Simulation summary

[r2SCAN] Sc₃Ga₂AlN₆ in #8, -0.8% equibiaxial strain in (100): average high-frequency dielectric constant = 5.820, directionally averaged long-wavelength refractive index = 2.413
[PBEsol+D3(BJ)] ordered W₀.₅Mo₀.₅Te₂ in #187 (remark: doubtful): average high-frequency dielectric constant = 18.81, directionally averaged long-wavelength refractive index = 4.337
[PBE+D3(BJ)] ordered W₀.₇₅Mo₀.₂₅S₁.₇₅Se₀.₂₅ in #156, +1% equibiaxial strain in (0001) (remark: doubtful): average high-frequency dielectric constant = 12.29
[PBEsol] ZrSiC₂ in #160, [0001] axis strained by +2.25%, remaining dimensions unchanged (remark: doubtful): average high-frequency dielectric constant = 15.06, directionally averaged long-wavelength refractive index = 3.880
[PBEsol+D3(BJ)] AlBN₂ in #160: average high-frequency dielectric constant = 4.883, directionally averaged long-wavelength refractive index = 2.210, optical birefringence (extraordinary minus ordinary) = -0.013
[PBEsol] cubic RbPbI3 in Pm-3m (remark: doubtful): average high-frequency dielectric constant = 6.600, directionally averaged long-wavelength refractive index = 2.569 [observed: RbPbI3 (Pnma): electronic permittivity = 4.82 (film, refractive index from interference)]
[PBE] Na3OCl in Pm-3m, +1% biaxial strain in the (001) plane: average high-frequency dielectric constant = 2.880, directionally averaged long-wavelength refractive index = 1.697, optical birefringence (extraordinary minus ordinary) = -0.003
[PBE] RbMg₂AsS in #119 (remark: doubtful): average high-frequency dielectric constant = 5.760, directionally averaged long-wavelength refractive index = 2.400
[PBEsol] ordered Ga₁.₅Al₀.₅S₃ in #146 (remark: doubtful): average high-frequency dielectric constant = 9.867, directionally averaged long-wavelength refractive index = 3.141
[PBE] perovskite KZnF₃ in #221: average high-frequency dielectric constant = 2.370, directionally averaged long-wavelength refractive index = 1.540, optical birefringence (extraordinary minus ordinary) = 0.000 [observed: electronic permittivity = 2.34 (cubic perovskite), refractive index = 1.53 (at 589 nm)]
[r2SCAN] MgO in #225: average high-frequency dielectric constant = 2.995, directionally averaged long-wavelength refractive index = 1.731, optical birefringence (extraordinary minus ordinary) = 0.000 [observed: electronic permittivity = 3 (from n squared), refractive index = 1.74 (mean index)]
[PBEsol] cubic diamond (C), at a pressure of 6 GPa: average high-frequency dielectric constant = 5.777, directionally averaged long-wavelength refractive index = 2.404, optical birefringence (extraordinary minus ordinary) = 0.000 [observed: C (diamond, Fd-3m) at ambient pressure: electronic permittivity = 5.7 (square of refractive index), refractive index = 2.417 (visible light); C (graphite, P63/mmc) at ambient pressure: size of the birefringence = 0.5 (single crystal)]
[LDA] willemite-II Si₃N₄ in #220: average high-frequency dielectric constant = 4.702 [observed: Si3N4 (amorphous): electronic permittivity = 4.2]
[PBEsol] Mg₄ZrN₄ in #215: average high-frequency dielectric constant = 5.948, directionally averaged long-wavelength refractive index = 2.439, optical birefringence (extraordinary minus ordinary) = 0.000
[PBE] InGaAlN3 in P3m1 (remark: doubtful): average high-frequency dielectric constant = 7.225, directionally averaged long-wavelength refractive index = 2.688
[PBEsol] K4Ag2AsBi in Amm2, +3% biaxial strain in the (001) plane (remark: doubtful): average high-frequency dielectric constant = 7.707, directionally averaged long-wavelength refractive index = 2.776
[PBEsol+D3(BJ)-ATM] ordered W₀.₅Mo₀.₅SSe in #187 (remark: doubtful): average high-frequency dielectric constant = 13.71
[PBEsol] HfGeO₄ in #59 (remark: doubtful): average high-frequency dielectric constant = 5.660, directionally averaged long-wavelength refractive index = 2.379
[PBEsol] Rb₂Ni₃S₄ in #69 (remark: doubtful): average high-frequency dielectric constant = 7.285, directionally averaged long-wavelength refractive index = 2.699
[LDA] BaCuSeF in P4/nmm (remark: doubtful): average high-frequency dielectric constant = 6.369, directionally averaged long-wavelength refractive index = 2.524
[PBE] rhombohedral BaTiO₃ in #160, biaxially strained by +3% in the (0001) plane, cell otherwise fixed: average high-frequency dielectric constant = 5.152, directionally averaged long-wavelength refractive index = 2.270, optical birefringence (extraordinary minus ordinary) = -0.208 [observed: unstrained BaTiO3 (P4mm): electronic permittivity = 5.76 (approximate, square of visible refractive index 2.4), refractive index = 2.365 (at 546 nm); unstrained BaTiO3 (tetragonal, P4mm): size of the birefringence = 0.055 (single crystal, 298 K, negative, n_c - n_a = -0.055)]
[PBEsol] Mg₃Ag₂Te₄ in #215 (remark: doubtful): average high-frequency dielectric constant = 8.505, directionally averaged long-wavelength refractive index = 2.916
[PBE+D3] Mg3P2 in P-3m1: average high-frequency dielectric constant = 9.165, directionally averaged long-wavelength refractive index = 3.027
[PBE] CsBa₂AsCl₂ in #187, +2.25% uniaxial strain parallel to [112̄0] (remark: doubtful): average high-frequency dielectric constant = 4.701
[PBEsol+D3(BJ)] MgZnO2 in Pmc21, +3% uniaxial strain along [100]: average high-frequency dielectric constant = 3.747, directionally averaged long-wavelength refractive index = 1.936
[AM05] cubic ZnTe (remark: doubtful): average high-frequency dielectric constant = 9.140 [observed: electronic permittivity = 7.28 (300 K)]
[PBEsol] wurtzite CdS in P63mc, at 4 GPa (remark: doubtful): average high-frequency dielectric constant = 6.207, directionally averaged long-wavelength refractive index = 2.491 [observed: CdS (P63mc) at ambient pressure: refractive index = 2.48 (at 630 nm); CdS (wurtzite, P63mc) at ambient pressure: electronic permittivity = 5.2 (298 K)]
[PBEsol] wurtzite ZnSe in #186 (remark: doubtful): average high-frequency dielectric constant = 7.246 [observed: ZnSe (phase not stated): electronic permittivity = 5.9 (optical dielectric constant)]
[LDA] ordered Mg₀.₅Cd₀.₂₅Zn₀.₂₅O in #156, at a pressure of 6 GPa (remark: doubtful): average high-frequency dielectric constant = 4.169
[PBE] TlI in #221, in the CsI lattice: average high-frequency dielectric constant = 5.130 [observed: unstrained TlI (Cmcm): electronic permittivity = 7.7 (square of refractive index, labelled sodium D line)]
[PBEsol+D3(BJ)] Ge₃N₄ in #159: average high-frequency dielectric constant = 4.963
[PBE] InGaAlP3 in P3m1 (remark: doubtful): average high-frequency dielectric constant = 10.08, directionally averaged long-wavelength refractive index = 3.174